Calculated properties

Crystal, Space group, System, Method, Remark, Result, measured
RuCoNi2Si8, Cmmm, +0.75% biaxial strain in the (001) plane, PET-OMat-S (machine-learned potential), -, cell volume per atom 13.7 Å³ per atom, -
monoclinic LiNbO₃ (lithium niobium oxide), C2/m, -, DFT-PBE, doubtful, electron band mass 1.46 mₑ, -
SnSeS, -, "freestanding sheet, +3% equibiaxial in-plane strain", PET-OMat-S (machine-learned potential), -, E(ε) − E(0) 16.36 meV atom⁻¹; average in-plane stress (tensile positive) 1.973 N/m, -
monoclinic SnGeSi₂O₈, Pm, "uniaxial [001] strain of +2.4%, laterally clamped", MACE-MPA-0 (machine-learned potential), -, E(ε) − E(0) 5.429 meV atom⁻¹; uniaxial tensile stress (negative in compression) 7.406 GPa, -
tetragonal MoGeSi, I4mm, +3% uniaxial strain parallel to [110], DFT-PBE, -, cell volume per atom 14.8 Å³ per atom, -
WMoN2, P3m1, -, rSCAN, -, density of states within about 0.4 eV of the Fermi energy 0.367 states/eV per atom, -
3C-SiC, -, "+1.5% biaxial strain parallel to (001), zero out-of-plane strain", EDIP (force field), -, lowest optical phonon frequency at Γ (imaginary shown as negative) 1076 cm⁻¹, -
Hf2ZrNb2N5, R-3m, -1% biaxial strain in the (0001) plane, DFT-PBE, -, lattice constant a 3.143 Å; lattice parameter c 39.54 Å; calculated density 10.37 g/cc; average nearest-neighbor distance ⟨d_NN⟩ 2.233 Å; smallest first-neighbour distance of nitrogen 2.221 Å; longest N bond length in the first coordination shell 2.309 Å, -
trigonal InBSbAs, P3m1, -, PET-OMat-S (machine-learned potential), -, cell volume per atom 23.7 Å³ per atom, -
trigonal MgZnO₂ (magnesium zinc oxide), P3m1, at p = 10 GPa, DFT-PBE, -, low-frequency dielectric constant 7.0, -
tetragonal Ba₂TiMnO₆ (barium titanium manganese oxide), P4/mmm, -, DFT (LDA), not the ground state, enthalpy of formation -3.01 eV/atom, -
corundum-type Ti2O3, R-3c, +2% biaxial strain in the (0001) plane, WC, -, calculated bandgap 0.00 eV, "unstrained Ti2O3 (corundum, R-3c): band gap = 0.2 eV (approximate, semiconducting phase below 390 K)"
orthorhombic BN, Fmm2, -, optB88-vdW, -, calculated bandgap 3.24 eV, "BN (hexagonal, P63/mmc): band gap = 5.9 eV (direct)"
rhombohedral GaLaO₃, -, -, DFT-PBE, -, electron band mass 0.47 mₑ, -
MgZnTi2O6, R3, -, DFT-PBEsol, -, enthalpy of formation -2.76 eV/atom, -
tetragonal Sr₂ZrRuO₆ (strontium zirconium ruthenium oxide), P4/mbm, -, DFT-PBE, -, density of states within about 0.4 eV of the Fermi energy 0.265 states/eV per atom; spin polarization ratio near the Fermi energy -47.33 %; maximum local spin moment 1.395 μB; ΔE vs. I4/m order 15.81 meV atom⁻¹, -
trigonal Ti₃Mo₃Al₂C₄ (titanium molybdenum aluminum carbide), P3̄m1, -, PET-OMat-S (machine-learned potential), -, cell volume per atom 12.6 Å³ per atom, -
monoclinic Sn₄S₅TeSe₂, Cm, -, PET-MAD-S 1.6 (machine-learned potential), -, enthalpy of formation -0.43 eV/atom, -
thortveitite-type In₂Ge₂O₇, -, "uniaxial [100] strain of +1.6%, laterally clamped", HSE06@PBE, -, calculated bandgap 3.36 eV, unstrained In2Ge2O7 (C2/m): band gap = 4.43 eV
α-CsCl, Pm3̄m, +0.75% equibiaxial strain in (110), DFT-PBE, -, lowest optical phonon frequency at Γ (imaginary shown as negative) 69.34 cm⁻¹; direction-averaged optical dielectric constant 2.725, unstrained CsCl (Pm-3m): electronic permittivity = 2.6
hexagonal BiNbC₂ (bismuth niobium carbide), P6₃mc, -, PET-OMAD-S+D3(BJ) (machine-learned potential), doubtful: it relaxed to a cell whose proportions differ from the given one's by over 8%; without LO-TO splitting, ω_max(Γ) 739 cm⁻¹, -
monoclinic Ag₂Ti₈CrO₁₉ (silver titanium chromium oxide), C2/m, -, PBE+U, -, cell volume per atom 12.1 Å³ per atom, -
cubic intermetallic Na₂InGa, F4̄3m, -, DFT-r2SCAN, -, enthalpy of formation -0.18 eV/atom, -
tetragonal LaIrGe₃ (lanthanum iridium germanide), I4mm, -, DFT (LDA), -, density of states within about 0.2 eV of the Fermi energy 0.293 states/eV per atom, -